DFT results

| Compound | Symmetry | System | Functional | Result | experiment |
|---|---|---|---|---|---|
| C5Mo4W | Amm2 | - | PBEsol | lattice constant a 2.810 Å; unit-cell edge length b 14.47 Å; cell parameter along the c axis 5.009 Å; D_calc 10.23 g/cm3; mean nearest-neighbour (NN) spacing 2.180 Å; shortest interatomic contact 2.179 Å | - |
| BeSe2Zn | P3m1 | N_{Se} center (next to 3 Be and 1 Zn), 1 in 18 | PBE | lattice constant a 3.780 Å; cell parameter along the c axis 6.347 Å; average distance from the dopant site to its 4 nearest neighbors 1.777 Å; relative change in volume per atom -4.015 % | - |
| α-PtZr | - | - | PBEsol | lattice constant a 3.393 Å; unit-cell edge length b 10.31 Å; cell parameter along the c axis 4.275 Å; D_calc 12.72 g/cm3; mean nearest-neighbour (NN) spacing 2.753 Å; shortest interatomic contact 2.753 Å | - |
| Co4HfSi4Zr | C2/m | - | PBE | lattice constant a 10.33 Å; unit-cell edge length b 3.735 Å; cell parameter along the c axis 7.471 Å; D_calc 7.632 g/cm3; mean nearest-neighbour (NN) spacing 2.367 Å; β angle of the conventional unit cell 111.2 deg | - |
| Ga2Al3P2As3 | Cm | - | PBE | lattice constant a 13.23 Å; unit-cell edge length b 3.993 Å; cell parameter along the c axis 9.774 Å; D_calc 3.749 g/cm3; mean nearest-neighbour (NN) spacing 2.415 Å; β angle of the conventional unit cell 119.5 deg | - |
| FeNi2Pt | Imma | - | PBEsol | lattice constant a 5.240 Å; unit-cell edge length b 7.174 Å; cell parameter along the c axis 5.119 Å; D_calc 12.71 g/cm3; mean nearest-neighbour (NN) spacing 2.559 Å; shortest interatomic contact 2.559 Å | - |
| Hf3ZrO8 | I-42m | - | PBEsol | lattice constant a 5.048 Å; cell parameter along the c axis 10.30 Å | - |
| AgNa3S2 | Ibam | - | r2SCAN | lattice constant a 6.381 Å; unit-cell edge length b 12.54 Å; cell parameter along the c axis 6.858 Å | a = 6.38, b = 12.581, c = 6.896 Å (diffraction, on the paper's own axes) |
| BaCa2Sn2Sr | Pmn2_1 | K_{Ca} center (site 2 of 2), 1 in 8 | PBEsol | lattice constant a 5.152 Å; unit-cell edge length b 8.525 Å; cell parameter along the c axis 9.753 Å; average distance from the dopant site to its 4 nearest neighbors 3.385 Å; relative change in volume per atom 1.394 % | - |
| AlGaO3 | R3c | - | LDA | lattice constant a 4.850 Å; cell parameter along the c axis 13.09 Å; D_calc 5.408 g/cm3; mean nearest-neighbour (NN) spacing 1.870 Å; average distance between Ga and its 6 nearest neighbours 1.987 Å | - |
| SnGe3 | R3m | - | r2SCAN | lattice constant a 4.181 Å; cell parameter along the c axis 20.50 Å | - |
| C2Hf2N3Ti3 | R3m | Ta_{Hf} center (site 1 of 2), 1 in 8 | PBEsol | lattice constant a 3.095 Å; cell parameter along the c axis 37.62 Å; average distance from the dopant site to its 6 nearest neighbors 2.204 Å; relative change in volume per atom -0.533 % | - |
| NbRuAl2 | I-4m2 | Zr substituting for Nb, 12.5% Zr | PBEsol | lattice constant a 4.002 Å; cell parameter along the c axis 7.549 Å; average distance from the dopant site to its 12 nearest neighbors 2.839 Å; relative change in volume per atom 1.071 % | - |
| CdMgO4Zn2 | Pm | In_{Mg} center, 1 in 4 | PBE | lattice constant a 5.479 Å; unit-cell edge length b 3.389 Å; cell parameter along the c axis 5.920 Å; average distance from the dopant site to its 4 nearest neighbors 2.131 Å; relative change in volume per atom 2.493 % | - |
| FePTe3 | C2/m | - | rev-vdW-DF2 | lattice constant a 6.733 Å; unit-cell edge length b 11.70 Å; cell parameter along the c axis 6.554 Å; D_calc 6.414 g/cm3; mean nearest-neighbour (NN) spacing 2.480 Å; β angle of the conventional unit cell 109.5 deg | - |
| nevskite (BiSe) | - | Te_{Se} center (site 1 of 3), 1 in 18 | PBE+D3(BJ) | lattice constant a 4.225 Å; cell parameter along the c axis 22.75 Å; average distance from the dopant site to its 3 nearest neighbors 3.057 Å; relative change in volume per atom 0.939 % | - |